Simulation summary

According to LAK, lithium oxide (space group Fm-3m) has a CBM effective mass of 0.52 m_e. At the PBEsol level, Al3W2 (space group I4/mmm) shows a volume per atom of 15.2 A^3/atom. At the Tersoff (force field) level, gallium nitride (-1% biaxial strain in the (0001) plane) shows a volume per atom of 11.2 A^3/atom. Experiment gives unstrained GaN (P63mc) a volume of 11.52 Å³/atom (diffraction). At the PET-OMat-S (machine-learned potential) level, VZrC2 (space group P4/mmm) shows a lowest optical-branch frequency at the BZ center (negative for an imaginary mode) of 203.3 cm⁻¹. According to PBEsol, PtCu3 (space group Pm-3m) (at 1.5 GPa) (remark: without LO-TO splitting) has a highest Γ-point phonon frequency of 244 cm⁻¹. According to rev-vdW-DF2, Sn2Ag2Sr (space group I4/mmm) has a theoretical band-gap energy of 0.00 eV. According to PBEsol, ordered Ga0.5Al0.5N (space group P4/mmm) (-0.75% uniaxial strain along [110]) has a longitudinal sound velocity vl (polycrystalline) of 9.239 km s⁻¹, a transverse sound velocity vt of the polycrystalline aggregate of 5.628 km s⁻¹ and an elastic-constant Debye temperature TD of 894.4 K. At the PBEsol level, Heusler InCu2Zr shows a single-crystal elastic constant C44 of 78.79 GPa, a ν (Hill average) of 0.316, a longitudinal sound velocity vl (polycrystalline) of 4.890 km s⁻¹, a transverse sound velocity vt of the polycrystalline aggregate of 2.538 km s⁻¹ and an elastic-constant Debye temperature TD of 335.7 K. According to PET-OMAD-S (machine-learned potential), BAsO4 (space group I-4) (on the lattice of BPO4) has an incompressibility of 73 GPa. Measurements on BAsO4 (I-4) find a bulk modulus of 49 GPa (powder, high-pressure X-ray diffraction). According to PBEsol, GeSiO4 (space group Cmmm) (on the lattice of SnSiO4) has a hole effective mass (harmonic mean over directions) of 1.423 m_e. At the PBEsol level, Zr4CN3 (space group P4/mmm) shows a formation enthalpy of -1.71 eV per atom. According to PBE, 3C-SiC (space group F-43m) (-0.5% biaxial strain in the (001) plane) has a theoretical band-gap energy of 1.33 eV. As measured, unstrained SiC (3C, F-43m) has a band gap of 2.2 eV (bulk). According to PBEsol, α-chromium (at 8 GPa) has a density of states N(E) averaged over approximately EF ± 0.2 eV of 0.671 states/eV per atom, an average band velocity magnitude at EF of 5.536 10⁵ m/s, an isotropic shear modulus μ (Hill approximation) of 138.8 GPa, a VRH-averaged elastic modulus E of 363.5 GPa, a single-crystal elastic constant C11 of 580.3 GPa and a single-crystal elastic constant C12 of 187.5 GPa. Experimentally, Cr (Im-3m) at ambient pressure has a Young's modulus of 279 GPa (293 K). Experimentally, Cr (bcc, Im-3m) at ambient pressure has a shear modulus of 115 GPa (polycrystal), a C11 of 348 GPa and a C12 of 67.8 GPa (single crystal, 298 K). At the PBEsol level, Al2GaBN4 (space group I-42m) (+1.6% biaxial strain in the (100) plane, other dimensions held) shows a CBM effective mass of 0.40 m_e. At the GW (G₀W₀@PBE) level, InBN2 (space group P-4m2) shows a theoretical band-gap energy of 1.54 eV. According to PBE, hcp silver (space group P6_3/mmc) (+1% biaxial strain in the (0001) plane) has a lowest optical-branch frequency at the BZ center (negative for an imaginary mode) of 67.73 cm⁻¹.